| formula | symmetry | system | expt. | theory | remark | result |
|---|---|---|---|---|---|---|
| Ga3Al2P2Sb3 | R3m | - | - | PET-OMat-S (machine-learned potential) | without LO-TO splitting | highest zone-center phonon frequency 404 cm⁻¹ |
| Sn3Si2 | R-3m | - | - | PBEsol | - | formation energy 0.12 eV per atom |
| TiSn2S4Se2 | P-3m1 | - | - | r2SCAN+rVV10 | - | formation energy -0.83 eV per atom |
| AGSe | C2 | - | AgGaSe2 (chalcopyrite, I-42d): density = 5.84 g/cm³ (X-ray) | r2SCAN | - | density 5.610 g/cm³; mean distance to the nearest neighbour 2.488 Å; mean distance from Ga to its 4 nearest neighbours 2.438 Å |
| TiIr2Au | P4/mmm | cell parameters taken from TiIr2Cu | - | optB88-vdW | - | density of states within about 0.2 eV of the Fermi level 0.546 states/eV per atom; mean Fermi velocity 4.483 10⁵ m/s |
| Sc5GaN6 | P2/m | - | - | HSE06 | - | mean electron effective mass 0.29 electron masses |
| Li4SrAs2 | R-3m | - | - | PET-OMAD-S (machine-learned potential) | - | formation energy -0.87 eV per atom |
| HfNb2TaC4 | Pmmm | - | - | r2SCAN | - | density 10.72 g/cm³; mean distance to the nearest neighbour 2.241 Å; lattice constant a 3.186 Å; lattice constant b 4.519 Å; lattice constant c 6.382 Å; mean distance from the Hf site to its 6 nearest neighbours 2.274 Å |
| cristobalite-type AlPO4 | I-4 | +0.75% uniaxial strain along [100] | - | r2SCAN | - | energy relative to the unstrained cell -0.057 meV/atom; uniaxial stress, positive in tension 0.368 GPa |
| BaZn2AlSn | I4mm | - | - | vdW-DF-cx | - | density of states within about 0.2 eV of the Fermi level 0.347 states/eV per atom |
| Li2InAlSeS3 | P1 | - | - | PBEsol | - | mean electronic relative permittivity 5.008; long-wavelength refractive index (mean over directions) 2.238 |
| Ag4RhCu | I422 | - | - | r2SCAN | without LO-TO splitting | highest zone-center phonon frequency 283 cm⁻¹ |
| AgTi5 | P-6m2 | - | - | r2SCAN+SOC | - | density of states within about 0.2 eV of the Fermi level 0.992 states/eV per atom |
| CaIn3Zn | I4mm | - | - | BEEF-vdW | - | density of states within about 0.2 eV of the Fermi level 0.274 states/eV per atom |
| CdI2-type hafnium diselenide | - | (0001)-plane biaxial strain: +1.5%, cell clamped out of plane | unstrained HfSe2 (1T, P-3m1): smallest direct gap = 2.02 eV (reflectivity) | M08-SO | - | calculated smallest direct gap 4.475 eV |
| calcium diantimonide | P2_1/m | - | - | MACE-MPA-0 (machine-learned potential) | without LO-TO splitting | highest zone-center phonon frequency 160 cm⁻¹ |
| MgCdHgTe3 | Cm | - | - | PBEsol | - | lowest optical phonon at the zone centre (negative if imaginary) 27.64 cm⁻¹ |
| Fr2LuAgBr6 | Fm-3m | - | - | r2SCAN | - | static dielectric constant 8.9 |
| KAgCdS2 | P2/c | - | - | r2SCAN | - | mean distance from S to its 3 nearest neighbours 2.524 Å |
| ScVO2Cl2 | Pmm2 | - | - | HSE06+D3(BJ) | doubtful: it includes the strain energy of another functional's geometry | energy of mixing from ScOCl and VOCl in the Pmmn structure 18.18 meV/atom |
| Ta7Pt | I4/mmm | -1% uniaxial strain parallel to [100] | - | PBEsol | - | density of states within about 0.2 eV of the Fermi level 0.677 states/eV per atom; energy relative to the unstrained cell 1.322 meV/atom; uniaxial stress, positive in tension -2.353 GPa |
| TiTaCr4 | F-43m | -2% (110) biaxial strain | - | PBEsol | without LO-TO splitting | highest zone-center phonon frequency 444 cm⁻¹ |
| ordered Ga0.8Al0.2P | R3m | - | - | r2SCAN | - | formation energy -0.57 eV per atom |
| Ir3Au | Cmmm | cell parameters taken from Pt3Au | - | TM | - | density of states within about 0.2 eV of the Fermi level 1.555 states/eV per atom |
| ordered Sn1.5Si1.5Pb | Amm2 | under an applied pressure of 3 GPa | - | HISS | without LO-TO splitting | highest zone-center phonon frequency 443 cm⁻¹ |
| zinc hexafluorotitanate | Fm-3m | +3% (001) biaxial strain | - | r2SCAN | - | density 3.086 g/cm³; mean distance to the nearest neighbour 1.891 Å; shortest distance from F to its first shell of neighbours 1.876 Å; longest distance from F to its first shell of neighbours 2.108 Å; strain normal to the (001) plane -1.189 % |
| CaSrGe | F-43m | - | - | PET-OMat-S (machine-learned potential) | without LO-TO splitting | highest zone-center phonon frequency 152 cm⁻¹ |
| TiV2S3Se3 | P3m1 | - | - | r2SCAN+D3(BJ) | - | density of states within about 0.2 eV of the Fermi level 0.405 states/eV per atom; spin polarisation near the Fermi level 70.24 %; largest spin moment on one atom 1.220 μB |
| Cu2InAlSeS3 | P1 | - | - | PBEsol | - | hole mass (harmonic mean over directions) 0.389 m_e; shear modulus (Hill average) 29.24 GPa; Young's modulus (Hill average) 78.06 GPa; Poisson's ratio (Hill average) 0.335; longitudinal speed of sound in a polycrystal 5.071 km/s |
| Au3TaS4 | P-43m | - | - | r2SCAN | - | density 7.159 g/cm³; mean distance to the nearest neighbour 2.411 Å; lattice constant a 5.932 Å; mean distance from the S site to its 4 nearest neighbours 2.468 Å |
| Li3Lu2ScTe6 | P-31m | - | - | WC | - | formation energy -1.24 eV per atom |
| NbIn3 | I4/mmm | - | - | PET-OMat-S (machine-learned potential) | - | lowest optical phonon at the zone centre (negative if imaginary) 71.02 cm⁻¹ |